First-principles data

| Compound | Symmetry | System | Functional | Remark | Result | expt. |
|---|---|---|---|---|---|---|
| Lu2N | P-3m1 | on the lattice of Y2N | MS-B86bl | - | density of states within about 0.2 eV of the Fermi level 0.942 states/eV per atom; mean Fermi velocity 2.957 10⁵ m/s | - |
| HfTi$_2$SiO$_8$ | No. 35 | - | hybrid DFT (HSE06) | - | longest distance from Ti to its first shell of neighbours 2.040 Å | - |
| Sc$_2$NbAlC | No. 123 | - | DFT (PBEsol) | - | formation energy -0.50 eV per atom | - |
| ordered AlP$_{0.4}$As$_{0.6}$ | No. 119 | at p = 6 GPa | PET-MAD-S 1.6 (machine-learned potential) | - | volume 20.4 Å³ per atom | - |
| BaLaAgS3 | Cmcm | -1.5% uniaxial strain along [001] | MACE-MPA-0 (machine-learned potential) | - | lowest optical phonon at the zone centre (negative if imaginary) 43.22 cm⁻¹ | - |
| CuSn2GaO4 | C2/m | +3% uniaxial strain along [001] | mTASK | - | calculated smallest direct gap 2.040 eV | - |
| zincblende InP | No. 216 | ε_[110] = +0.8%, uniaxial | r2SCAN0 | - | calculated band gap 2.21 eV | unstrained InP (zinc blende, F-43m): band gap = 1.34 eV (300 K) |
| Mg2Cd2HgTe5 | Imm2 | - | DFT (PBEsol) | - | electron effective mass 0.09 electron masses | - |
| VCl$_3$ | No. 167 | - | DFT-LDA | - | magnetic moment 0.50 μB per atom | - |
| ScTiSi | No. 129 | - | hybrid DFT (HSE06) | - | density of states within about 0.4 eV of the Fermi level 0.580 states/eV per atom | - |
| ZrMoZn$_4$ | No. 216 | - | SevenNet-0 (machine-learned potential) | - | longitudinal speed of sound in a polycrystal 4.699 km/s; transverse speed of sound in a polycrystal 2.158 km/s; elastic Debye temperature 292.0 K | - |
| CaGeTe2 | Pm | - | DFT (PBEsol) | without LO-TO splitting | highest zone-center phonon 194 cm⁻¹ | - |
| ZnSeF | No. 5 | - | PET-MAD-S 1.6+D3(BJ) (machine-learned potential) | - | volume 20.0 Å³ per atom | - |
| Si$_5$C | No. 187 | ε = -3% along [1$\bar{1}$00], all other strain components zero | DFT (r2SCAN) | without LO-TO splitting | highest zone-center phonon 743 cm⁻¹ | - |
| LiTaRuGe | No. 216 | - | DFT (r2SCAN) | - | electron effective mass 0.38 electron masses | - |
| VW | Fd-3m | on the lattice of TaW | hybrid DFT (HSE06) | - | density of states within about 0.2 eV of the Fermi level 0.803 states/eV per atom; mean Fermi velocity 6.458 10⁵ m/s | - |
| LaTi$_2$Zn | No. 99 | - | hybrid DFT (HSE06) | - | bulk modulus 76 GPa | - |
| Sr$_6$AsN | No. 12 | ε_[100] = -1%, uniaxial | DFT (PBEsol) | - | lowest optical phonon at the zone centre (negative if imaginary) 51.67 cm⁻¹ | - |
| NbS$_2$ | No. 166 | -1% biaxial strain parallel to (0001) | r2SCAN+D3(BJ) | without LO-TO splitting | highest zone-center phonon 410 cm⁻¹ | unstrained NbS2 (3-layer polytype, R3m): highest zone-centre phonon = 450 cm⁻¹ (Raman spectroscopy) |
| Pb4SiGe5 | Cm | - | BEEF-vdW | - | density of states within about 0.2 eV of the Fermi level 0.166 states/eV per atom | - |
| CuHg$_2$InSe$_4$ | No. 121 | - | rSCAN | - | calculated band gap 0.00 eV | - |
| MnGaSn | No. 107 | +1% biaxial strain parallel to (001) | DFT (PBEsol) | - | magnetic moment 0.00 μB per atom | - |
| TiVW | No. 156 | - | MACE-MPA-0 (machine-learned potential) | without LO-TO splitting | highest zone-center phonon 221 cm⁻¹ | - |
| PbSc$_2$SnO$_6$ | No. 146 | - | DFT (r2SCAN) | - | electron effective mass 0.77 electron masses | - |